Compound; Symmetry; Case; Theory; Remark; Result; measured
Ba2LaRuO6; R-3, #148; -; DFT (LDA); -; net spin moment 0.29 μB/atom; -
NbW2MoSe8; Imm2, #44; (010)-plane biaxial strain: +1.5%; PBE+D3(BJ); -; "a 3.366 Å; lattice parameter b 25.09 Å; c-axis lattice parameter 5.834 Å; ρ_calc 8.009 g cm⁻³; average nearest-neighbor distance 2.551 Å; shortest Se–neighbor distance in the first coordination shell 2.545 Å"; -
Th5Sn3; P63/mcm; -; AM05; doubtful: it includes the strain energy of another functional's geometry; heat of formation -0.50 eV per atom; formation enthalpy = -510.4 kJ/mol (298 K, direct synthesis calorimetry)
ordered W0.25Mo0.75N; P2/m, #10; (010)-plane biaxial strain: +2.4%; r2SCAN+D3(BJ)-ATM; -; calculated bandgap energy 0.00 eV; -
ordered Mg0.2Zn0.8O; R3m, #160; -; DFT (LDA); doubtful: it includes the strain energy of another functional's geometry; heat of formation -1.83 eV per atom; -
CuAuSn6Bi2; C2, #5; -; MACE-MPA-0 (machine-learned potential); -; B0 46 GPa; -
In2NP; P3m1, #156; strained +2.25% in shear between [11-20] and [0001]; DFT-PBEsol; -; "electronic density of states near the Fermi level (within about 0.2 eV) 0.127 states/eV per atom; strain energy per atom 0.843 meV per atom; shear stress 0.602 GPa"; -
Fe3Cu4In; Pmmm, #47; with the lattice vectors of Fe3Rh4In; DFT (LDA); -; calculated bandgap energy 0.00 eV; -
MoSi2-type AlAu2; -; -; DFT (LDA); -; average volume per atom 15.9 Å^3/atom; -
ordered LiTa0.5Nb0.5O3; C2, #5; +3% strain along the [001] axis, no transverse cell relaxation; DFT-PBEsol; doubtful; harmonic mean of the directional hole effective masses 1.612 m_e; -
KRbInAgCl6; F-43m, #216; -; DFT-PBEsol; -; average volume per atom 27.2 Å^3/atom; -
MgSiSb2; P3m1, #156; -; DFT-HSE06; -; calculated bandgap energy 0.00 eV; -
ZrSiGe; F222, #22; -; DFT-r2SCAN; -; heat of formation -0.52 eV per atom; -
BaSr2MgGe2O8; P-3m1, #164; -; r2SCANh; -; calculated bandgap energy 5.32 eV; -
ordered ZrS1.5Te0.5; P3m1, #156; -; optB88-vdW; -; electronic density of states near the Fermi level (within about 0.2 eV) 0.192 states/eV per atom; -
ZnCu2P2; I4/mmm; -; TPSS; -; calculated bandgap energy 0.00 eV; -
ordered CdSe0.5Te0.5; R-3m, #166; -; DFT (LDA); -; "electronic density of states near the Fermi level (within about 0.2 eV) 0.299 states/eV per atom; average electron speed at the Fermi level 5.017 10⁵ m/s"; -
Na2CdSe2O6; R-3m, #166; -; DFT-r2SCAN; -; harmonic mean of the directional hole effective masses 4.644 m_e; -
AlB3N3As; Pmm2; -; DFT (LDA); -; electronic density of states near the Fermi level (within about 0.2 eV) 0.113 states/eV per atom; -
ordered AgTa0.5Nb0.5O3; R-3, #148; -; rSCAN; -; calculated bandgap energy 1.83 eV; -
TiTa2NbRu4; Cmmm; at 4 GPa; DFT-PBE; -; "maximum first-shell Ru–neighbour separation r_max 3.288 Å; relative volume change -1.602 %"; -
Ir2ZnB2; I4/mmm, #139; (001)-plane biaxial strain: -3.6%; DFT-PBE; without LO-TO splitting; highest-frequency Γ mode without LO–TO splitting 744 cm-1; -
LiGeTaO5; C2/c; -1.2% uniaxial strain along [010]; DFT-PBEsol; -; average volume per atom 12.5 Å^3/atom; unstrained LiGeTaO5 (C2/c): volume = 12.53 Å³/atom (293 K, diffraction)
YSc2In2N5; R-3m, #166; -; MACE-MPA-0 (machine-learned potential); -; "G_Hill 93.79 GPa; Young's modulus E in the Hill approximation 235.0 GPa; second-order elastic constant C11 335.6 GPa; second-order elastic constant C12 107.9 GPa; second-order elastic constant C13 81.28 GPa; second-order elastic constant C33 239.5 GPa"; -